Computed values

potassium nickel oxide (KNiO₂) in C2/m, No. 12, double counting: following, kelvin: 600 by PBEsol+DMFT at 600 K, paramagnetic => paramagnetic DFT+DMFT gap 0.3 eV, largest long-lived local moment along one axis in paramagnetic DMFT 1.0 μ_B, largest unscreened (instantaneous) local moment along one axis within DMFT 1.37 μ_B
K₃LuO₆ in Cm, No. 8 by HSE06 => magnetization M 0.00 μB per atom
iridium indium iodide (IrIn₄I) in P4/nbm, No. 125 by r²SCAN => V/N 29.7 Å^3/atom
potassium aluminum tantalum sulfide (K₂AlTaS₅) in P-1, No. 2 by r2SCAN+rVV10 => E_f -1.32 eV atom⁻¹
TiB2 in I41/amd by r²SCAN => density 4.55 g/cm³, E_coh per atom 6.78 eV atom⁻¹, density of states at the Fermi energy 0.05 per eV per atom [experimental value: TiB2 (P6/mmm): cohesive energy 1860 kJ/mol, or 6.426 eV per atom; TiB2 (hexagonal, P6/mmm): density 4520 kg/m³]
radium bismuth tantalum oxide (Ra₂BiTaO₆) in I4/mmm, No. 139 by HSE06 => E_f -2.50 eV atom⁻¹
BaF₅ISn₂ in Pmma, No. 51 by r2SCAN+rVV10 => magnetization M 0.00 μB per atom
SmCd3 in P63/mmc by r²SCAN (remark: 4f levels left out) => computed band gap 0.00 eV
tungsten iridium boride (WIrB₄) in P-6m2, No. 187 by r²SCAN => modulus of elasticity in shear 192.1 GPa, Young modulus 479 GPa
K2LiAsS4 in I-42m by HSE06 => computed minimum vertical gap between the valence and conduction bands 3.20 eV
sodium yttrium ruthenium hydride (NaYRuH₆) in F-43m, No. 216 by r²SCAN => computed band gap 2.93 eV
CrNaO₄P in P4₂/m, No. 84 by r2SCAN+U => density 2.81 g/cm³
dolomite-type B₂MnO₆Sn by HSE06 => computed band gap 4.07 eV
sodium gold sulfide (Na₃AuS₂) in R-3c, No. 167 by r²SCAN => V/N 23.1 Å^3/atom [experimental value: volume 23.31 Å³/atom (diffraction)]
SSe₃Th₂ in Pmn2₁, No. 31 by r2SCAN+rVV10 => E_f -2.13 eV atom⁻¹
NSbU in P4/nmm, No. 129 by GGA-PBEsol => PBEsol Eg of the non-f bands at the Hubbard-I valence 0.0 eV
Ag₂BaC₄N₄ in I4/mmm, No. 139, compare: mixture by PBEsol against the same mixture => formation energy with respect to competing phases (PBEsol) 392 meV per atom
AgO₈PdSe₂ in P-1, No. 2 by r²SCAN => E_f -0.52 eV atom⁻¹
copper scandium selenide (CuScSe₂) in P3m1, No. 156 by GGA-PBE => density 5.19 g/cm³, decomposition energy ΔEd (compound minus competing phases) 16 meV per atom, E_coh per atom 4.32 eV atom⁻¹ [experimental value: CuScSe2 (trigonal, P-3): density 5.39 g/cm³ (X-ray)]
titanium iron beryllium germanide (Ti₃Fe₂BeGe₃) in Pmmn, No. 59 by r2SCAN+rVV10 => magnetization M 0.52 μB per atom
murdochite (Cu₆O₈Pb) by r²SCAN => V/N 13.2 Å^3/atom
Al₂O₇Si₂ in P-31m, No. 162 by r²SCAN => magnetization M 0.00 μB per atom
HgMo₆S₂Se₆ in R-3, No. 148 by r²SCAN => density 6.94 g/cm³, E_coh per atom 4.29 eV atom⁻¹, density of states at the Fermi energy 0.328 per eV per atom
strontium manganese antimonide (SrMn₂Sb₂) in I4₁md, No. 109 by r²SCAN => computed band gap 0.67 eV
francium manganese iron chloride (Fr₂MnFeCl₆) in P-3m1, No. 164 by r2SCAN+U+rVV10 => largest atom-resolved magnetic moment 4.47 μ_B, magnetisation μ0M 0.00 T, E(lowest non-FM order) − E(FM) -1 meV per magnetic atom
RbLuW2O8 in C2/c by HSE06 => V/N 13.2 Å^3/atom
Cs₂O₆TeTh in P-3m1, No. 164 by r²SCAN => E_f -2.09 eV atom⁻¹
C₂MgO₆Tl₂ in R-3m, No. 166 by r²SCAN => optical dielectric constant calculated with r2SCAN 3.75
scandium tin niobium oxide (ScSn₂NbO₆) in R3m, No. 160 by r2SCAN+rVV10 => density 5.72 g/cm³, decomposition energy ΔEd (compound minus competing phases) 125 meV per atom, E_coh per atom 6.01 eV atom⁻¹
BeFH in P-1, No. 2, orbitals: Be F H by r2SCAN+rVV10 => computed difference between the minimum direct gap and the fundamental band gap of the freestanding monolayer 0.00 eV, depth of the highest occupied state below the vacuum level in an isolated layer 8.01 eV, vacuum potential step across an isolated monolayer 0.00 eV, computed ΔEg (free-standing 1L − bulk) 0.02 eV, net sheet magnetisation of a free-standing layer 0 μB per nm²
yttrium gold oxide (YAuO₂) in R-3m, No. 166 by HSE06 => computed band gap 3.60 eV
nickel aluminum silicide (Ni₃Al₆Si) in R-3m, No. 166, spin-unpolarized by r²SCAN => V/N 14.1 Å^3/atom